| crystal | space group | case | lab value | functional | remark | result |
|---|---|---|---|---|---|---|
| Cs2Rh2NiS4 | Fmmm | - | - | LDA | - | net spin moment 0.00 Bohr magnetons per atom |
| In8Te4Se3S | P3m1 | antimony at the tellurium position (Sb_{Te}) (site 1 of 4), on 1 of 12 sublattice sites | - | r2SCAN+D3(BJ) | doubtful | total spin moment per cell 0.333 μ_B; maximum local spin moment 0.047 μ_B |
| NiAlS2 | I-42d | (110) surface, 5.5 Å film | - | mBEEF | - | net spin moment 0.25 Bohr magnetons per atom |
| YFBr2 | Immm | sheet, 1 layer | - | rev-vdW-DF2 | - | conduction band minimum below the vacuum level 3.95 eV |
| V8Ga2PbSi | I4/mmm | - | - | BLYP | - | DOS near EF (about ±0.4 eV) 0.785 states/eV per atom |
| Ca5Mg | P4/mmm | (110) surface, 5.6 Å film | - | GGA-PBEsol | - | WF 2.79 eV |
| Pt3Au2 | P-3m1 | - | - | HSE06 | - | DOS near EF (about ±0.4 eV) 0.649 states/eV per atom |
| Zr2AuAl2(100) surface | P4/mbm | 19.7 Å thick film | - | GGA-PBEsol | - | DOS near EF (about ±0.2 eV) 0.538 states/eV per atom |
| Cs2PdTeO6(11-20) surface | P-3m1 | 9.6 Å thick film | - | vdW-DF2 | - | conduction band minimum below the vacuum level 4.63 eV |
| Tl5Br4I | C2/m | (100) surface, 20.3 Å film | - | r²SCAN | - | IP 5.48 eV |
| CaPd4Bi2(100) surface | P42/mnm | 8.0 Å thick film | - | GGA-PBEsol | - | DOS near EF (about ±0.2 eV) 0.513 states/eV per atom |
| Pt4SSe5Te2 | P3m1 | iodine at the tellurium position (I_{Te}) (site 1 of 2), on 1 of 6 sublattice sites | - | HSEsol | - | DOS near EF (about ±0.4 eV) 0.245 states/eV per atom |
| Ni3Ag5 | Cmmm | - | - | r²SCAN | - | DOS near EF (about ±0.4 eV) 0.951 states/eV per atom; spin polarization near the Fermi level -53.68 %; polycrystalline shear modulus in the Voigt-Reuss-Hill approximation 35.54 GPa; polycrystalline Young's modulus (Hill) 97.60 GPa; maximum local spin moment 0.532 μ_B; ν (Hill average) 0.373 |
| CaC2N2S2 | C2/c | - | volume = 17.37 Å³/atom (diffraction) | HSEsol | - | mean atomic volume 16.8 A^3/atom |
| Ta2NbB6 | P-31m | - | - | TPSS | - | DOS near EF (about ±0.4 eV) 0.322 states/eV per atom |
| Ga4P3Sb | P3m1 | neutral P interstitial, 32-atom cell | - | HSE06 | - | calculated E_LUMO − E_HOMO 0.000 eV |